Compound & Symmetry & lab value & Method & Atomic volume [Å³ per atom] \\
\hline
GaYIn & P-62m, hexagonal & - & GGA-PBEsol & 22 \\
PbCdCs2 & Cmcm, orthorhombic & - & r²SCAN & 48 \\
TaCa2Na3O6 & Fddd, orthorhombic & volume = 12.81 Å³/atom (298 K, diffraction) & HSE & 13 \\
Mg3Ca5C16 & Fmmm, orthorhombic & - & r²SCAN & 16 \\
Ni3PtCo2 & R-3m, rhombohedral & - & PET-OMat-S (machine-learned potential) & 12 \\
Au4Y4Si3Ge & Cm, monoclinic & - & r²SCAN & 21 \\
Sn4GaAg3Sr2 & P-4m2, tetragonal & - & PET-OMat-S (machine-learned potential) & 26 \\
TlGdTe2 & R-3m, rhombohedral & - & r²SCAN & 35 \\